Calculated properties

[r2SCAN+rVV10] NaTlCa2Br6 (R3, No. 146): E_hull = 36 meV/atom, cohesive energy (E_coh) = 3.59 eV/atom, ρ = 4.01 g/cc, ΔHf (incl. SOC) = -1.886 eV/atom
[r2SCAN+rVV10] Sn2TeSe3 (Pm, No. 6): conduction-band effective mass = 0.39 mₑ
[r²SCAN] ruthenium oxide (P21/c, No. 14): bulk elastic modulus = 255 GPa [lab value: RuO2 (P42/mnm): bulk modulus = 270 GPa (single crystal, high-pressure single-crystal X-ray diffraction)]
[r²SCAN] Ru5Al4Si (P4/mmm, No. 123): C11 = 388 GPa, C12 = 162 GPa, C13 = 156 GPa, C33 = 377 GPa, C44 = 129 GPa, C66 = 132 GPa
[r²SCAN] SrSc2Pd3 (P4/mmm, No. 123): ΔEf = -0.8 eV/atom
[r2SCAN+rVV10] C4H20FO4P (I41/a, No. 88): average QTAIM charge of C = -0.79 e, average QTAIM charge of H = 0.31 e, average QTAIM charge of P = 2.88 e, average QTAIM charge of O = -1.29 e, average QTAIM charge of F = -0.82 e
[r²SCAN] MoInSn (Fddd, No. 70): number of 5s electrons per tin atom in filled states = 1.3, occupied Sn 5s band centre relative to EF = -7.63 eV, number of 5p electrons per tin atom in filled states = 2.5, occupied Sn 5p band centre relative to EF = -3.28 eV
[r²SCAN] AgAs2O6 (C2/m): net magnetic moment μ = 0.0 μB per atom
[r2SCAN+rVV10] RbHgTaBr6 (P-31c, No. 163): number of 4p electrons per rubidium atom in filled states = 6.0, rubidium 4p band centre (filled states only, valence band top at zero) = -10.90 eV, number of 5d electrons per mercury atom in filled states = 10, mercury 5d band centre (filled states only, valence band top at zero) = -4.59 eV, number of 5d electrons per tantalum atom in filled states = 3.4, number of 4p electrons per bromine atom in filled states = 5.3
[HSE06] BaV2SbO8 (P-3): calculated band-gap energy = 0.1 eV
[r2SCAN+U shifted to the HSE06 gap] KMnHP3O10 (P-1, No. 2): RI at 589 nm (vibration direction 28° from b) = 1.58, real part of the refractive index at 589 nm with the electric field 48° off the a axis = 1.65, refractive index at 589 nm at 24° to the c axis = 1.72
[r2SCAN+rVV10] Ta2PtSe4S2 (C2/m, No. 12): shortest Pt–S distance = 2.33 Å, shortest Pt–Se distance = 2.46 Å, shortest Ta–S distance = 2.48 Å, shortest Ta–Se distance = 2.61 Å
[r2SCAN+rVV10] K3CeY2S6 (C2/m, No. 12): E_hull = 4 meV/atom, cohesive energy (E_coh) = 5.04 eV/atom, ρ = 3.30 g/cc
[r²SCAN] Sc2Ru3Al2 (C2/m): number of 3d electrons per scandium atom in filled states = 1.8, occupied Sc 3d band centre relative to EF = -2.11 eV, number of 4d electrons per ruthenium atom in filled states = 7.5, occupied Ru 4d band centre relative to EF = -2.28 eV, number of 3p electrons per aluminum atom in filled states = 2.2, occupied Al 3p band centre relative to EF = -3.38 eV
[HSE06] Li2CuHgCl6 (P1, No. 1): magnitude of the largest Cu magnetic moment within atomic spheres = 0.65 Bohr magnetons
[r2SCAN+U] Ca6Co5O15 (C2): E_hull = 35 meV/atom, ρ = 4.39 g/cc